Computed values

Q: What does r2SCAN give for Sr4AgO4(O2) [C2/c]?
A: The mean atomic volume is 15.5 Å3/atom.

Q: What does r2SCAN+U+rVV10 give for Cr4Si2O9F2 [P321]?
A: The mean atomic volume is 11.0 Å3/atom.

Task: estimate the r2SCAN+rVV10 result for Li2Ag4Ca3Mg3F18 [P4/mmm].
Answer: mean atomic volume 12.0 Å3/atom

Task: estimate the r2SCAN result for PbCu<sub>4</sub>Au<sub>3</sub>O<sub>12</sub> [No. 204].
Answer: mean atomic volume 10.5 Å3/atom

Q: What does r2SCAN give for NaZr<sub>7</sub>Al<sub>6</sub>C<sub>10</sub>Bi<sub>2</sub> [No. 164]?
A: The mean atomic volume is 14.2 Å3/atom.

Q: What does r2SCAN give for W<sub>2</sub>Re [No. 139]?
A: The mean atomic volume is 15.6 Å3/atom.

Task: estimate the r2SCAN+rVV10 result for TlAgHg<sub>2</sub>S<sub>4</sub> [No. 31].
Answer: mean atomic volume 25.5 Å3/atom

Q: What does r2SCAN give for TaMo<sub>2</sub>Sn [No. 129] (ISPIN = 1)?
A: The mean atomic volume is 17.6 Å3/atom.

Task: estimate the r2SCAN+rVV10 result for RaB<sub>2</sub>O<sub>4</sub> [No. 148].
Answer: mean atomic volume 14.9 Å3/atom

Task: estimate the r2SCAN result for LiPbGaF<sub>6</sub> [No. 163].
Answer: mean atomic volume 13.5 Å3/atom

As measured, WN (P-6m2) has a volume of 10.23 Å³/atom (diffraction).
Q: What does r2SCAN give for WN [No. 194]?
A: The mean atomic volume is 10.1 Å3/atom.

Q: What does r2SCAN+rVV10 give for Cs<sub>6</sub>ScSb<sub>3</sub> [No. 11]?
A: The mean atomic volume is 46.0 Å3/atom.

Q: What does r2SCAN give for Sc2HfO5 [P-1]?
A: The mean atomic volume is 12.3 Å3/atom.

Q: What does r2SCAN+rVV10 give for Ag<sub>2</sub>MgSn<sub>2</sub>Cl<sub>8</sub> [No. 5]?
A: The mean atomic volume is 23.9 Å3/atom.

Q: What does r2SCAN+rVV10 give for ZrSiBi [P4/nmm]?
A: The mean atomic volume is 21.4 Å3/atom.

Task: estimate the r2SCAN result for Mn<sub>2</sub>GaO<sub>6</sub> [No. 136].
Answer: mean atomic volume 9.4 Å3/atom